Q: What does MACE-MPA-0 (machine-learned potential) give for TaNb₆Zn [Pm-3, No. 200]?
A: The formation energy from the elements is -0.01 eV per atom.

Q: What does PET-MAD-S 1.6 (machine-learned potential) give for SrMgZn2F8 [Cmmm]?
A: The average volume per atom is 13.0 A^3/atom.

Q: What does TM give for NbNiCd [F-43m, No. 216]?
A: The DOS within ~0.2 eV of EF is 1.629 states/eV per atom and the mean Fermi speed is 2.002 10⁵ m/s.

Task: estimate the HSE06 hybrid DFT result for Mg₃Zr₂ [R-3m, No. 166] (+1% (0001) biaxial strain) (remark: without LO-TO splitting).
Answer: highest-frequency Γ mode without LO–TO splitting 242 cm-1

Q: What does r2SCAN meta-GGA give for InGeTe₂ [R-3m, No. 166] (+1% strain along [1-100], no Poisson relaxation) (remark: without LO-TO splitting)?
A: The highest-frequency Γ mode without LO–TO splitting is 143 cm-1.

Task: estimate the optPBE-vdW result for Fe₂CoPt₆Ni₃ [C2/m, No. 12].
Answer: net magnetic moment μ 1.06 Bohr magnetons per atom

Task: estimate the PBE0 result for Hg2Zn3S5 [R3m].
Answer: calculated direct band gap 2.240 eV, Hill shear modulus 25.56 GPa, Hill-averaged Young's modulus 68.10 GPa, stiffness matrix element C11 98.32 GPa, stiffness matrix element C12 50.56 GPa and stiffness matrix element C13 45.73 GPa

Task: estimate the PBEsol+DMFT result for CoCuAl2 [P4/mmm] (on the lattice of TiCuAl2).
Answer: largest long-lived d-shell local moment in the paramagnetic state 0.420 Bohr magnetons, maximum instantaneous local moment of a d shell 1.443 Bohr magnetons and mass enhancement factor 1.576

Q: What does PET-OMAD-S (machine-learned potential) give for Al₈P₇As [R3m, No. 160]?
A: The wavenumber of the lowest-lying optical phonon at the Brillouin zone centre (negative if imaginary) is 44.20 cm-1, the directionally averaged lattice thermal conductivity κL at 300 K is 43.45 W m⁻¹ K⁻¹, the 300 K lattice thermal conductivity (LTC) transverse to the c axis is 51.39 W m⁻¹ K⁻¹, the phonon thermal conductivity along the c-axis at 300 K is 27.57 W m⁻¹ K⁻¹ and the isotropic average of the lattice thermal conductivity tensor at 300 K in the absence of isotopic disorder is 43.45 W m⁻¹ K⁻¹.

Q: What does WC give for Ba₃Mg₂Cu₂As₄ [P-3m1, No. 164] (remark: doubtful: it includes the strain energy of another functional's geometry)?
A: The formation energy from the elements is -0.85 eV per atom.

Q: What does r2SCAN+rVV10 give for Cd7S2Te5 [R3m]?
A: The formation energy from the elements is -0.57 eV per atom.

Task: estimate the r2SCAN meta-GGA result for Co₂NiCu₃Zn₃Al₃ [Cmm2, No. 35].
Answer: density 7.328 g/cc, avg. NN distance rNN 2.473 angstrom, unit-cell edge length a 4.125 angstrom, length of lattice vector b 12.37 angstrom, c lattice constant 5.723 angstrom and average bond length from Ni to its 8 closest atoms 2.482 angstrom

Task: estimate the DFT (PBEsol) result for TaRu3Ge2 [P4/mmm] (-0.8% uniaxial strain along [001]).
Answer: average volume per atom 14.1 A^3/atom

Task: estimate the DD-RSH-CAM result for YRbO₂ [R-3m, No. 166].
Answer: reflectivity at 589 nm 7.417 %, index of refraction at 589 nm 1.749, extinction coefficient at 589 nm 0.000, index of refraction at 193 nm 1.964 and extinction coefficient at 193 nm 0.095

Task: estimate the DFT (PBEsol) result for Ag2SnSb [R-3m].
Answer: ρλ figure of merit for basal-plane transport 11.49 10⁻¹⁶ Ω m² and ρλ along the c-axis 8.285 10⁻¹⁶ Ω m²

Task: estimate the MACE-MPA-0 (machine-learned potential) result for Hg₄SSe₂Te [Pmm2, No. 25] (in the Cd₄SSe₂Te lattice).
Answer: wavenumber of the lowest-lying optical phonon at the Brillouin zone centre (negative if imaginary) 15.05 cm-1

Q: What does HISS give for TiS [P6₃/mmc, No. 194] (-0.8% (10-10) biaxial strain) (remark: doubtful: the average over energy may be far from the value at the Fermi level itself, and can even change the other way)?
A: The DOS within ~0.2 eV of EF is 0.315 states/eV per atom.

Task: estimate the HSE06 hybrid DFT result for ZrAu₅Sb [P4/mmm, No. 123].
Answer: stiffness matrix element C33 148.5 GPa, stiffness matrix element C44 33.71 GPa, Poisson's ratio (Hill) 0.407, longitudinal wave velocity of the polycrystalline aggregate 3.104 km/s, transverse elastic wave velocity in the polycrystal 1.226 km/s and elastic Debye temperature θD 151.1 K

Q: What does GFN1-xTB (tight binding) give for W₂Mo₂S₇Se [P3m1, No. 156] (-0.75% (0001) biaxial strain) (remark: doubtful: it relaxed to a cell whose proportions differ from the given one's by over 8%; without LO-TO splitting)?
A: The highest-frequency Γ mode without LO–TO splitting is 449 cm-1.

Q: What does r2SCAN meta-GGA give for Hf₂Ru [P-3m1, No. 164]?
A: The density is 13.89 g/cc, the avg. NN distance rNN is 2.788 angstrom, the unit-cell edge length a is 4.729 angstrom, the c lattice constant is 5.657 angstrom and the mean distance between the hafnium site and the 8 closest atoms is 2.883 angstrom.

Task: estimate the PET-OMat-S (machine-learned potential) result for NiAg₃ [P4/mmm, No. 123].
Answer: Hill shear modulus 27.40 GPa, Hill-averaged Young's modulus 75.64 GPa, stiffness matrix element C11 146.4 GPa, stiffness matrix element C12 67.37 GPa, stiffness matrix element C13 101.6 GPa and stiffness matrix element C33 113.9 GPa

Task: estimate the OFR2 result for Zr2CO [R-3m].
Answer: average volume per atom 12.5 A^3/atom

Task: estimate the evGW0@r2SCAN result for In2S3 [Pbcn].
Answer: calculated Eg 1.35 eV
As measured, In2S3 (β, I41/amd) has a band gap of 2.0 eV.

Q: What does r2SCAN+rVV10 give for RbBaSb [F-43m, No. 216] (remark: doubtful: it includes the strain energy of another functional's geometry)?
A: The formation energy from the elements is -0.90 eV per atom.

Q: What does DFT (PBEsol) give for YCuSnS3 [Ama2]?
A: The wavenumber of the lowest-lying optical phonon at the Brillouin zone centre (negative if imaginary) is 46.11 cm-1, the mean electronic dielectric constant ε∞ is 10.26 and the zero-frequency electronic refractive index (directional average) is 3.203.

Task: estimate the r2SCAN meta-GGA result for Au₂AsPO₈ [C2, No. 5] (+3.6% strain along [010], no Poisson relaxation) (remark: doubtful: two programs disagree under PBEsol).
Answer: avg. NN distance rNN 1.682 angstrom, shortest bond length from As to its first coordination sphere 1.697 angstrom and largest As–ligand distance in the first coordination shell 1.701 angstrom

Q: What does optB86b-vdW give for HfRh2Zn [Pmmm] (on the lattice of TaRh2Zn)?
A: The calculated Eg is 0.00 eV.

Task: estimate the PET-MAD-S 1.6+D3(BJ) (machine-learned potential) result for In₃Ga₂Al₂Sb₇ [I-4m2, No. 119].
Answer: compression modulus 48 GPa

Task: estimate the r2SCAN+D3(BJ) result for Zr2SSeTe2 [P3m1] (-0.8% uniaxial strain along [11-20]) (remark: without LO-TO splitting).
Answer: highest-frequency Γ mode without LO–TO splitting 313 cm-1

Q: What does PBE0 give for CdSe [P4₂/mnm, No. 136]?
A: The calculated direct band gap is 2.323 eV.
When CdSe (hexagonal, P63mc) is measured, the band gap is 1.8 eV.

Task: estimate the r2SCAN meta-GGA result for Ag₄Au₂TaNbSe₄S₄ [Pmm2, No. 25].
Answer: conduction-band effective mass 0.41 m0

Task: estimate the r2SCAN meta-GGA result for cristobalite-type GeO₂ [P4₁2₁2, No. 92] (+1% (110) biaxial strain).
Answer: average volume per atom 14.9 A^3/atom
Experimentally, unstrained GeO2 (P42/mnm) has a volume of 9.26 Å³/atom (diffraction).